Benchmark for antiferrodistortive EuTiO3

### Lattice constant a
| source | value | notes |
|---|---|---|
| expt. | 5.519 Å | tetragonal perovskite, 100 K, high-resolution powder x-ray diffraction |
| expt. | 5.512 Å | tetragonal perovskite, 100 K, synchrotron powder XRD |
| LDA | 5.368 Å | calculated |
| PBE+U | 5.547 Å | calculated |
| GGA-PBEsol | 5.429 Å | calculated |